DFT results

DFT-r2SCAN predicts that Y2ZnIn (P4/mmm) ([001] axis strained uniaxially by -2.4%) has a mean ε_trans of 0.851 %.

DFT-PBEsol predicts that Pt5SnSb (P4/mmm) has a lowest zone-centre optic mode frequency (negative when imaginary) of 64.24 cm⁻¹.

DFT-HSE06 predicts that VBiTe (Pmn21) (remark: not the ground state) has an E_f of -0.42 eV/atom.

r²SCAN+D3(BJ) predicts that LiLa2AuO2Te2 (P-4m2) (biaxially strained by +0.75% in the (001) plane) (remark: without LO-TO splitting) has a maximum zone-center phonon frequency (no LO-TO splitting) of 408 cm⁻¹.

DFT (LDA) predicts that AlP (P4_2/mnm) (biaxially strained by +1.5% in the (100) plane) has a V/N of 21.2 Å^3/atom.

In the lab, CuGaI4 (I-4) at ambient pressure shows a volume of 35.91 Å³/atom (diffraction). DFT-PBEsol predicts that CuGaI4 (I-4) (at 2 GPa) has a V/N of 31.2 Å^3/atom.

DFT-PBEsol gives Cu2CdPbS2Se2 (C2) (remark: without LO-TO splitting) a maximum zone-center phonon frequency (no LO-TO splitting) of 287 cm⁻¹.

DFT-HSE06 gives LaRhGe (P4/nmm) (remark: without LO-TO splitting) a maximum zone-center phonon frequency (no LO-TO splitting) of 234 cm⁻¹.

MACE-MPA-0 (machine-learned potential) predicts that SrWS4 (I41/a) has a lowest zone-centre optic mode frequency (negative when imaginary) of 53.34 cm⁻¹.

DFT-PBEsol gives Na2CdTiO4 (I-4) a direction-averaged hole mass mh (harmonic mean) of 2.743 m0, an arithmetic mean of the Voigt and Reuss shear moduli of 21.18 GPa, an aggregate Young's modulus Y (VRH) of 57.31 GPa, a C11 of 89.24 GPa, a C12 of 49.35 GPa and a C13 of 58.68 GPa.

DFT-r2SCAN predicts that PtNiGe2Si2 (R-3m) (+1.2% uniaxial strain along [0001]) has a lowest zone-centre optic mode frequency (negative when imaginary) of 55.87 cm⁻¹.

Experiment gives ZrAs (P63/mmc) a band gap of 0 eV (metallic, no gap). MS1 predicts that TiP-type ZrAs (P63/mmc) (started as P63/mmc) has a calculated band gap of 0.00 eV.

r²SCAN+rVV10 gives MoCu4Al3 (P4/mmm) an electronic density of states near the Fermi level (within about 0.2 eV) of 0.509 states/eV per atom.

MACE-MPA-0 (machine-learned potential) gives Hf2ZrTiO8 (Cmmm) an E_f of -3.50 eV/atom.

DFT-HSE06 gives La2Co2NiPtAs4 (C222) (remark: doubtful) a highest phonon frequency at q = 0 for the cell used in the calculation of 226.2 cm⁻¹.

BEEF-vdW gives BaSi2 (P6/mmm) ([11-20] axis strained uniaxially by +1%) a lowest zone-centre optic mode frequency (negative when imaginary) of -82.30 cm⁻¹.

GFN1-xTB (tight binding) gives Ti3C (R-3c) (remark: without LO-TO splitting) a maximum zone-center phonon frequency (no LO-TO splitting) of 466 cm⁻¹.

DD-RSH-CAM predicts that Zn6S2TeSe3 (P1) (+1.5% uniaxial strain along [001]) has a calculated band gap of 2.90 eV.

r²SCAN+rVV10 predicts that V6N (P-31m) (remark: doubtful: it includes the strain energy of another functional's geometry) has an E_f of -0.34 eV/atom.

rigid-ion Morse (force field) gives SrZrSi2O7 (C2) (biaxially strained by -1% in the (001) plane) a strain energy of 1.612 meV atom⁻¹ and a mean in-plane normal stress in the tension-positive convention of -1.975 GPa.

DFT-r2SCAN predicts that NiAs-type IrSb ([1-100] axis strained uniaxially by +1.2%) (remark: without LO-TO splitting) has a maximum zone-center phonon frequency (no LO-TO splitting) of 182 cm⁻¹.

GAM gives Cs2SnCl3Br (I4mm) an electron band mass of 0.30 m0.

OFR2 gives Cs3K2AgSb2 (R-3m) ((0001) in-plane biaxial strain of -4.5%, no out-of-plane cell relaxation) a strain energy of 25.42 meV atom⁻¹ and a mean in-plane normal stress in the tension-positive convention of -2.503 GPa.

SG4 predicts that MgLaScIn (Imm2) has an electronic density of states near the Fermi level (within about 0.4 eV) of 0.776 states/eV per atom.